Simulation summary

Formula, Space group, Case, experiment, Method, Remark, Result
B2 LiHg, -, -, -, DFT (r2SCAN), -, density of states within about 0.4 eV of the Fermi level 0.305 states/eV per atom
CoRu3Si8, Pm-3m, -, -, DFT (PBEsol), -, density of states within about 0.4 eV of the Fermi level 0.510 states/eV per atom; highest zone-centre vibration of the computed cell 367.9 cm⁻¹
tantalum monoboride, #225, "neutral V_B center, 32 atoms per supercell", -, DFT (PBEsol), -, density of states within about 0.4 eV of the Fermi level 0.239 states/eV per atom
MnCoPt3Ni3, P4mm, "Fe substituting for Pt (next to 4 Co, 4 Ni and 4 Pt), 16.7% Fe", -, PW91, -, density of states within about 0.4 eV of the Fermi level 1.069 states/eV per atom; spin polarisation near the Fermi level -35.57 %; net spin moment of the cell 18.47 μB; largest spin moment on one atom 3.372 μB
TiNb2N3, #63, "Hf_Nb center (site 1 of 2), 25% Hf substitution", -, vdW-DF, -, density of states within about 0.4 eV of the Fermi level 0.418 states/eV per atom
tetragonal tungsten disilicide, #139, "Mo_W center, -2.4% biaxial strain in the (001) plane, 1/9 doping", -, DFT (PBEsol), -, density of states within about 0.4 eV of the Fermi level 0.148 states/eV per atom
HfTa4C5, R-3m, "N substituting for C (site 1 of 3), 20% N", -, optB88-vdW, -, density of states within about 0.4 eV of the Fermi level 0.282 states/eV per atom
cobalt, #225, -, "Co (cubic close-packed (fcc), nanocrystalline, Fm-3m): ordered moment = 1.8 μB (film, 21.6 nm, for Co, 300 K, SQUID magnetometry)", DFT (PBEsol), -, density of states within about 0.4 eV of the Fermi level 1.144 states/eV per atom; spin polarisation near the Fermi level -61.69 %; largest spin moment on one atom 1.611 μB
NbMoSe4, #187, "Ta_Mo center, 1/4 substitution", -, GFN1-xTB (tight binding), -, density of states within about 0.4 eV of the Fermi level 0.694 states/eV per atom
ZrHf5N6, #12, -, -, SCAN, -, density of states within about 0.4 eV of the Fermi level 0.275 states/eV per atom
Li6CdTl5, #156, "Al_Li center (site 6 of 6), 4.17% Al substitution", -, DFT (PBEsol), -, density of states within about 0.4 eV of the Fermi level 0.337 states/eV per atom
WRuO4, #65, "-2% biaxial strain in the (010) plane, {110} in the parent tetragonal cell", -, DFT (r2SCAN), -, density of states within about 0.4 eV of the Fermi level 0.426 states/eV per atom
Ta6SnPb, Pm-3, "In substituting for Pb, 1 in 4", -, DFT (PBE), doubtful, density of states within about 0.4 eV of the Fermi level 0.940 states/eV per atom
HfZrCu2Si4, #99, "neutral V_Si center (site 3 of 3), 32 atoms per supercell", -, DFT (PBE), -, density of states within about 0.4 eV of the Fermi level 0.393 states/eV per atom
IrCu2Al3, #65, "neutral V_Ir center, 24 atoms per supercell", -, DFT (PBEsol), -, density of states within about 0.4 eV of the Fermi level 0.243 states/eV per atom
rock-salt ZrN, Fm-3m, "C substituting for N, 12.5% C", -, DFT-LDA, -, density of states within about 0.4 eV of the Fermi level 0.313 states/eV per atom
Ta2NbSi6, #21, "neutral Ta_Nb center, 36 atoms per supercell", -, RPBE, -, density of states within about 0.4 eV of the Fermi level 0.312 states/eV per atom
Li6AgZn, R-3m, "neutral Li-on-Ag antisite, 32-atom cell", -, DFT (PBEsol), -, density of states within about 0.4 eV of the Fermi level 0.426 states/eV per atom
ordered WGe0.8Si1.2, #1, "Sb_Ge center (site 4 of 4), 1/8 substitution", -, DFT (PBEsol), -, density of states within about 0.4 eV of the Fermi level 0.197 states/eV per atom
ordered Ta0.5Nb0.5N, #51, "neutral V_Nb center, 32 atoms per supercell", -, DFT (PBEsol), -, density of states within about 0.4 eV of the Fermi level 0.240 states/eV per atom
SrInCdSb2, P3m1, -, -, DFT (r2SCAN), -, density of states within about 0.4 eV of the Fermi level 0.260 states/eV per atom
MoNbTe4, P-6m2, -, -, DFT (r2SCAN), -, density of states within about 0.4 eV of the Fermi level 0.441 states/eV per atom
Y3SbP2, #71, -, -, DFT (PBEsol), -, "density of states within about 0.4 eV of the Fermi level 0.172 states/eV per atom; Drude plasma energy (mean over directions) 2.631 eV; resistivity times mean free path, ρλ (mean over directions) 49.07 10⁻¹⁶ Ω m²; energy of mixing from YSb and YP in the Fm-3m structure 54.20 meV/atom"
NbTiO4, P4/mmm, -, -, DFT (r2SCAN), doubtful, density of states within about 0.4 eV of the Fermi level 0.510 states/eV per atom; spin polarisation near the Fermi level 96.35 %